## Hg2ZnTe3 (Imm2), (010) surface, 20.6 Å film
DFT-PBE results
surface formation energy: 0.11 J/m²

## Al2GaN3 (Imm2), (010) slab, slab thickness = 9.4 Å
HSE06@PBE results
computed band gap: 3.53 eV
expt.: Al2GaN3 (alloy, P63mc): band gap 4.87 eV (film, optical transmittance and reflectance)

## GeSe2 (P-3m1), 2D sheet, layer count 4
RPBE+D3 results
remark: doubtful
workfunction: 5.22 eV

## Ga2La (P6/mmm), (11-20) slab, slab thickness = 10.7 Å
DFT-PBEsol results
surface formation energy: 1.36 J/m²

## ordered Ba0.5Sr0.5F2 (P4/nmm), (100) slab, slab thickness = 4.2 Å
DFT (r2SCAN) results
surface formation energy: 0.50 J/m²

## zincblende TaC
PET-OMAD-S (machine-learned potential) results
atomic volume: 13.8 Å^3/atom
expt.: TaC (Fm-3m): volume 11.04 Å³/atom (diffraction)

## ordered Sc0.5In0.5N (C2/m)
DFT (LDA) results
electron band mass: 0.43 m_e

## β-RuP4 (P-1), neutral P vacancy (site 4 of 6), 30-atom cell
PW91 results
remark: doubtful
net magnetic moment of the simulation cell (spin only): 0.107 μB
largest on-site spin moment: 0.044 μB